First-principles data

orthorhombic Ca6InPd5 (space group Immm) was studied in r²SCAN, where its E_form equals -0.61 eV atom⁻¹.
triclinic AgCuF8Sr2 (space group P-1) was studied in r²SCAN, where its B/G ratio equals 1.94, its compressional wave velocity equals 4.27 km s⁻¹, its transverse speed of sound equals 2.36 km s⁻¹, its average speed of sound equals 2.63 km s⁻¹, its Debye temperature equals 317 K and its minimal lattice thermal conductivity (k_min) equals 0.82 W m⁻¹ K⁻¹.
Within r²SCAN, monoclinic Al4O11Pu4 (space group Pm) is found to have a distance to the convex hull of 59 meV per atom, a cohesive energy of the solid of 6.35 eV atom⁻¹, a theoretical density of 9.96 g/cm³ and a spin-orbit-corrected formation energy per atom of -3.236 eV atom⁻¹.
Within HSE, trigonal Ba3O2S (space group P-3m1) is found to have a calculated minimum direct energy gap of 3.14 eV and a calculated energy gap including spin-orbit interaction of 2.93 eV.
Within r2SCAN+rVV10, BaSnP2 (space group I-42d) is found to have a Ba 5p electron count per atom (filled states) of 6.0, a centre of gravity of the occupied Ba 5p states with respect to the top of the valence band of -13.76 eV, a Sn 5s electron count per atom (filled states) of 1.2, a centre of gravity of the occupied Sn 5s states with respect to the top of the valence band of -8.76 eV, a Sn 5p electron count per atom (filled states) of 2.3 and a P 3p electron count per atom (filled states) of 4.2.
Ba2Pd6SbTe (space group C2/m) was studied in r²SCAN, where its CIELAB lightness L* equals 75, its redness (a*) equals 0.00, its b* coordinate in CIELAB colour space equals 0.00 and its chroma in the CIE L*a*b* colour space equals 0.00.
NaLaP2O7 (space group Pnma) was studied in r2SCAN + spin-orbit coupling, where its r²SCAN bandgap including SOC equals 5.37 eV.
triclinic Se9Ti2 (space group P-1) was studied in r2SCAN+rVV10, where its stiffness coefficient c24 equals 7.8 GPa, its stiffness coefficient c25 equals 5.4 GPa, its stiffness coefficient c26 equals 5.3 GPa, its stiffness coefficient c34 equals 9.6 GPa, its stiffness coefficient c35 equals 8.3 GPa and its stiffness coefficient c36 equals 5.8 GPa.
monoclinic CsI6K2Tl3 (space group C2/m) was studied in r2SCAN+rVV10, where its mean atomic volume equals 44.8 Å3/atom.
orthorhombic Ba4Cu6La2O13 (space group Fmmm) was studied in r2SCAN+U, where its Cu 3d electron count per atom (filled states) equals 9.2, its centre of gravity of the occupied Cu 3d states with respect to the top of the valence band equals -3.63 eV, its O 2p electron count per atom (filled states) equals 5.1 and its centre of gravity of the occupied O 2p states with respect to the top of the valence band equals -2.16 eV.
tetragonal O8ScSi2Ta (space group I-4m2) was studied in r2SCAN shifted to the HSE06 gap, where its no(589 nm) equals 1.94 and its refractive index along the c axis at 589 nm equals 2.00.
Within r²SCAN, rhombohedral C6Ca is found to have a shear elastic modulus of 112 GPa, a Young's modulus E of 276 GPa, a Poisson's ratio (μ) of 0.23, a theoretical density of 2.57 g/cm³, a bulk modulus −V(∂P/∂V) of 121 GPa and a universal anisotropy index A^U of 14. Measurements on it find a bulk modulus of 119 GPa (rhombohedral, 300 K, synchrotron x-ray diffraction in diamond-anvil cell).
monoclinic hafnium tetrachloride (HfCl4) (space group C2/c) was studied in r2SCAN+rVV10, where its conduction-band effective mass equals 2.30 m₀.
Within r2SCAN+rVV10, monoclinic AuSSe2Sn4 (space group P2/m) is found to have a stiffness coefficient c44 of 37.3 GPa, a stiffness coefficient c55 of 38.0 GPa, a stiffness coefficient c66 of 24.8 GPa, a stiffness coefficient c15 of -17.4 GPa, a stiffness coefficient c25 of 24.0 GPa and a stiffness coefficient c35 of -0.7 GPa.
Within r²SCAN, SrCa2MoO6 (space group P21/c) is found to have an electric field gradient Vzz at Sr of -9.32 ×10²¹ V/m², an asymmetry parameter of the electric field gradient at Sr of 0.45, an absolute value of eQV_zz/h at the strontium nucleus of 68.7 MHz, a highest NQR transition frequency for Sr of 11.3 MHz, an electric field gradient Vzz at Ca of -3.19 ×10²¹ V/m² and an asymmetry parameter of the electric field gradient at Ca of 0.90.
Within r2SCAN+rVV10 shifted to the HSE06 gap, rhombohedral PaPm3Rb3S8 (space group R-3m) is found to have a no(589 nm) of 2.17 and a refractive index along the c axis at 589 nm of 2.02.
Within r²SCAN, monoclinic AgF5Ti (space group C2/c) is found to have a stiffness coefficient c46 of -0.1 GPa.
Within r²SCAN, orthorhombic Sc5Te2 (space group Cmcm) is found to have a maximum ρλ over the transport axes of 96.9 ×10⁻¹⁶ Ω m² and a transport spin polarization of 4 %.
Within r2SCAN+U shifted to the HSE06 gap, rhombohedral BaBe2F8V (space group R-3) is found to have a threshold energy for direct absorption of 1 per micrometer of 8.60 eV, a calculated E_onset − Eg of 3.89 eV, a threshold energy for direct absorption of 10 per micrometer of 10.25 eV, a linear absorption coefficient (direct transitions, 589 nm) of 0.00 per μm and an ideal solar cell efficiency η (thickness L = 0.5 μm, direct absorption) of 0.0 %.
Within r2SCAN+rVV10 shifted to the HSE06 gap, tetragonal BrCeN (space group P4/nmm) is found to have a no(589 nm) of 3.25 and a refractive index along the c axis at 589 nm of 2.92.
Within r²SCAN, hexagonal AsPdSm (space group P6_3mc) is found to have a shear elastic modulus of 43.0 GPa, a Young's modulus E of 114 GPa, a Poisson's ratio (μ) of 0.32, a theoretical density of 8.83 g/cm³, a bulk modulus −V(∂P/∂V) of 99.7 GPa and a universal anisotropy index A^U of 0.24.
hexagonal Ga6Ir4La (space group P-6m2) was studied in r²SCAN, where its ħω_p equals 4.12 eV, its RMS Fermi velocity equals 5.29 ×10⁵ m/s, its resistivity–mean free path product (ρλ) equals 16.5 ×10⁻¹⁶ Ω m², its lowest free-carrier plasma energy equals 3.01 eV, its Drude plasma energy (maximum over directions) equals 5.72 eV and its resistivity × MFP along the best axis equals 9.18 ×10⁻¹⁶ Ω m².
Within r2SCAN+rVV10, monoclinic Ni(H2PO2)2·6H2O (space group C2/c) is found to have an average Ni Bader charge of 1.41 e, an average H Bader charge of 0.34 e, an average P Bader charge of 3.43 e and an average O Bader charge of -1.37 e.
trigonal BaMnO8P2 (space group P-3) was studied in r2SCAN+U, where its depth of the opposite-spin VBM below the overall VBM equals 0.07 eV and its opposite-spin CBM relative to the overall CBM equals 0.72 eV.
Within r²SCAN, monoclinic Ag3Br2S2 (space group C2/m) is found to have a mean atomic volume of 22.8 Å3/atom.
monoclinic C10H10ClN3O2S (space group Cc) was studied in r2SCAN+rVV10, where its me* at 14° from the (100) plane normal equals 6.0 m₀, its effective mass mn* for electrons 14° away from the c axis equals 14 m₀ and its conduction-band effective mass along b equals 24 m₀.
Within r²SCAN, tetragonal AsLiOPa (space group P4/nmm) is found to have an on-site magnetic moment m_Pa of 0.73 μB, an on-site magnetic moment m_As of -0.05 μB and an on-site magnetic moment m_O of -0.03 μB.
rhombohedral AgCaISe (space group R-3m) was studied in r2SCAN+rVV10 shifted to the HSE06 gap, where its static refractive index n(0) equals 2.28, its optical dielectric constant equals 5.22, its refractive index n (λ = 589 nm) equals 2.43, its Δn (long-wavelength limit) equals 0.024, its birefringence at 589 nm equals 0.036 and its threshold energy for direct absorption of 1 per micrometer equals 2.57 eV.
Within r²SCAN, triclinic CrN3Sr2 (space group P-1) is found to have a stiffness coefficient c44 of 63.9 GPa, a stiffness coefficient c55 of 45.9 GPa, a stiffness coefficient c66 of 36.4 GPa, a stiffness coefficient c14 of 0.8 GPa, a stiffness coefficient c15 of -5.0 GPa and a stiffness coefficient c16 of -8.6 GPa.
Within r²SCAN, Ti6IrAs2 (space group P-62m) is found to have a Fermi-level DOS including spin-orbit effects of 0.70 per eV per atom.
Within r²SCAN, orthorhombic Ag3Ba3Mg8 (space group Immm) is found to have an unscreened plasma energy of the conduction electrons of 3.36 eV, a smallest eigenvalue of the unscreened plasma frequency tensor of 3.05 eV, a lowest plasmon energy of 8.94 eV, a plasmonic quality factor −ε1/ε2 at 633 nm of 1.3, a solar-weighted absorptance of an optically thick sample of 28 % and a VLT (10 nm film) of 41 %.
rhombohedral BrF2Gd (space group R-3m) was studied in r2SCAN+rVV10, where its depth of the opposite-spin VBM below the overall VBM equals 0.04 eV and its opposite-spin CBM relative to the overall CBM equals 1.71 eV.